First-principles data

TaNb$_{3}$P$_{4}$ in Pm, +1% [001] uniaxial strain by GGA-PBE -> density of states within about 0.2 eV of the Fermi level 0.717 states/eV per atom, energy relative to the unstrained cell 1.085 meV/atom, uniaxial stress, positive in tension 1.921 GPa
Mg$_{2}$SiSe$_{6}$S, atomically thin sheet by PW91 (remark: doubtful) -> ionization energy 6.06 eV
InGaAs$_{2}$ in P3m1, under biaxial strain of -0.8% in the (0001) plane by GGA-PBEsol (remark: without LO-TO splitting) -> highest zone-center phonon frequency 252 cm-1
CaZnPI in R3m by GGA-PBE -> density 3.755 g/cm³, mean distance to the nearest neighbour 2.726 Å, lattice constant a 4.097 Å, lattice constant c 24.03 Å, mean distance from the P site to its 6 nearest neighbours 2.707 Å
MnFe$_{2}$Si in Fm-3m by GGA-PBEsol -> density of states within about 0.2 eV of the Fermi level 0.995 states/eV per atom, mean Fermi velocity 1.343 10⁵ m/s, spin polarisation near the Fermi level 98.06 %, largest spin moment on one atom 2.401 μB
Cd2AsCl in P3m1, +2% uniaxial strain along [0001] by MACE-MPA-0 (machine-learned potential) (remark: doubtful: it relaxed to a cell whose proportions differ from the given one's by over 8%) -> energy relative to the unstrained cell 0.754 meV/atom, uniaxial stress, positive in tension 0.396 GPa
B$_{2}$NAs in Pmm2 by rev-vdW-DF2 -> volume 13.6 Å³/atom
VSSe in P3m1, same cell size and shape as NbSSe by LDA -> density of states within about 0.4 eV of the Fermi level 0.658 states/eV per atom, spin polarisation near the Fermi level -16.04 %, largest spin moment on one atom 0.710 μB
14H-SiC, under biaxial strain of +1.5% in the (10-10) plane by GGA-PBE -> mean in-plane stress, positive in tension 7.605 GPa
B2 MgAg in Pm-3m by LDA -> volume 16.9 Å³/atom; vs experimental value: volume 18.16 Å³/atom (diffraction)
TiW$_{2}$Al in Fm-3m by MACE-MPA-0 (machine-learned potential) -> volume 15.6 Å³/atom
CuAuTe$_{2}$ in R-3m by GGA-PBEsol -> density 10.00 g/cm³, mean distance to the nearest neighbour 2.744 Å, lattice constant a 3.917 Å, lattice constant c 19.33 Å, mean distance from the Au site to its 6 nearest neighbours 2.848 Å
Ga$_{3}$Al$_{2}$As$_{4}$Sb in R3m, under biaxial strain of +2.4% in the (0001) plane by SevenNet-l3i5 (machine-learned potential) -> volume 25.6 Å³/atom
NiAsSe in P2$_{1}$3, at 4 GPa by GGA-PBE -> lattice constant a 5.808 Å, density 7.208 g/cm³, mean distance to the nearest neighbour 2.405 Å, shortest distance from As to its first shell of neighbours 2.394 Å, longest distance from As to its first shell of neighbours 2.484 Å, change in volume -3.556 %; vs experimental value: NiAsSe (P213) at ambient pressure: a = 5.845 Å; NiAsSe (jolliffeite, Pa-3) at ambient pressure: density 7.1 g/cm³ (calculated from X-ray cell)
CdMn3Rh8O16 in P-4m2 by PBE+U -> formation energy -1.37 eV/atom
TaMoSeTe$_{3}$, atomically thin sheet, +0.5% in-plane uniaxial strain perpendicular to the shortest lattice vector by GGA-PBEsol -> density of states within about 0.2 eV of the Fermi level 0.803 states/eV per atom, energy relative to the unstrained cell 0.169 meV/atom, uniaxial stress, positive in tension 0.348 N/m